| Crystal | Symmetry | Case | lab value | Functional | Remark | Result |
|---|---|---|---|---|---|---|
| AuLaGe | #186 | +1.5% biaxial strain in the (0001) plane, other dimensions held | - | PBEsol | - | E(ε) − E(0) 7.471 meV/atom; mean in-plane stress (negative in compression) 3.420 GPa |
| CsCl-type SbIn | - | - | - | LDA | - | mean density of states in a window of roughly ±0.2 eV centred on EF 0.587 states/eV per atom; avg. Fermi velocity vF 11.10 10⁵ m/s |
| Be2HgS3 | #156 | - | - | GLLB-SC | - | effective mass of electrons 0.30 m0 |
| AlBN2 | #115 | +4.5% shear strain between [001] and [100] | - | PBEsol | - | bulk modulus K 266 GPa |
| zinc-blende ZnS | #216 | - | electron mobility = 180 cm²/(V s) (sphalerite, 298 K), hole mobility = 10 cm²/(V s) (β, zincblende) | PBEsol on HSE06 bands + SOC | - | one-third of the trace of the electron mobility tensor at room temperature 456.0 cm² V⁻¹ s⁻¹; direction-averaged hole drift mobility at room temperature 47.95 cm² V⁻¹ s⁻¹ |
| zinc-blende boron nitride | - | at 2 GPa | BN (cubic, F-43m): hole mobility = 500 cm²/(V s) (300 K, p-type, acceptor concentration 5e18 cm-3); BN (cubic, F-43m) at ambient pressure: electron mobility = 200 cm²/(V s) (300 K) | PBEsol on HSE06 bands + SOC | - | one-third of the trace of the electron mobility tensor at room temperature 1187 cm² V⁻¹ s⁻¹; direction-averaged hole drift mobility at room temperature 355.3 cm² V⁻¹ s⁻¹ |
| zinc-blende GaP | F-43m | +2.4% biaxial strain in the (001) plane, other dimensions held | unstrained GaP (cubic, F-43m): hole mass = 0.6 m_e | LDA | - | reciprocal of the direction-averaged inverse hole effective mass 0.168 m0 |
| SnCuAg2 | #119 | - | - | PET-MAD-S 1.6 (machine-learned potential) | doubtful: it relaxed to a cell whose proportions differ from the given one's by over 8% | V/N 17.3 A^3/atom |
| molybdenum phosphide | #187 | at 2 GPa | MoP (P-6m2) at ambient pressure: volume = 14.35 Å³/atom (diffraction) | AM05 | - | V/N 13.9 A^3/atom |
| SnIn5 | #155 | - | - | vdW-DF-cx | - | E_form 0.00 eV/atom |
| zirconium monosilicide | #62 | on the lattice of TiSi | - | PBEsol | - | nearest-neighbor distance averaged over all atoms 2.452 Å; average distance from the Zr site to its 7 nearest neighbors 2.607 Å |
| RbO3Cl | #160 | - | - | WC | - | reciprocal of the direction-averaged inverse hole effective mass 2.748 m0 |
| Co6NbTi | #187 | - | - | r²SCAN | - | lowest optical-branch frequency at the BZ center (negative for an imaginary mode) 142.9 1/cm |
| CaF2-type nickel disilicide | - | -2.25% uniaxial strain along [001] | unstrained NiSi2 (Fm-3m): resistivity = 50 μΩ cm (approximate), resistivity = 50 μΩ cm (295 K) | PBEsol | - | phonon-limited basal-plane resistivity at room temperature 10.75 μΩ cm; e-ph resistivity at room temperature (I ∥ c) 11.70 μΩ cm; total EPC strength λ 0.268; electron mean free path at room temperature 13.51 nm |
| B2 AgMg | - | at 10 GPa | AgMg (Pm-3m): C44 = 47.5 GPa (at 300 K, by ultrasonic pulse-echo, on a single crystal) | PBEsol | - | elastic stiffness constant C44 77.86 GPa; νH 0.334; longitudinal sound speed in the polycrystalline material 5.038 km/s; vt (polycrystal) 2.515 km/s; elastic Debye temperature θD 334.1 K |
| rock-salt lanthanum monosulfide | #225 | -0.8% biaxial strain in the (001) plane | - | PBE | - | resistivity–mean free path product in the basal plane 11.03 10⁻¹⁶ Ω m²; ρ0λ along c 11.38 10⁻¹⁶ Ω m²; E(ε) − E(0) 2.364 meV/atom; mean in-plane stress (negative in compression) -1.803 GPa |
| GaBNP | #156 | -3% biaxial strain in the (0001) plane | - | CHGNet 0.3.0 (machine-learned potential) | - | E(ε) − E(0) 10.63 meV/atom; mean in-plane stress (negative in compression) -4.124 GPa |
| fluorite-type In2Au | - | at 1 GPa | - | PBEsol | - | mean density of states in a window of roughly ±0.2 eV centred on EF 0.342 states/eV per atom; avg. Fermi velocity vF 11.45 10⁵ m/s; polycrystalline shear modulus in the Voigt-Reuss-Hill approximation 23.15 GPa; Hill-averaged Young's modulus 63.14 GPa; elastic stiffness constant C11 102.7 GPa; elastic stiffness constant C12 64.38 GPa |
| VAlC2 | #166 | - | - | PET-OMat-S (machine-learned potential) | - | bulk modulus K 231 GPa |
| Al2AsSb | #115 | +1.5% biaxial strain in the (001) plane | - | r²SCAN | - | computed Eg 1.04 eV |
| 2H-CuScO2 | #194 | - | CuScO2 (phase not stated): optical gap = 3.3 eV | HSE06 | - | computed Eg 3.69 eV |
| Zn2MgO3 | #119 | -1% biaxial strain in the (100) plane | - | PBEsol | - | lattice parameter c 13.39 Å; mass density 4.795 g/cc; nearest-neighbor distance averaged over all atoms 1.965 Å; shortest center-to-vertex distance in the Zn coordination polyhedron 1.970 Å; distance from Zn to its farthest first-shell neighbor 1.974 Å; (100) out-of-plane strain 0.955 % |
| silica | #9 | - | - | PBEsol | - | lowest optical-branch frequency at the BZ center (negative for an imaginary mode) 40.71 1/cm |
| InAgLi2 | #216 | - | - | LDA | - | mean density of states in a window of roughly ±0.2 eV centred on EF 0.309 states/eV per atom; avg. Fermi velocity vF 10.58 10⁵ m/s |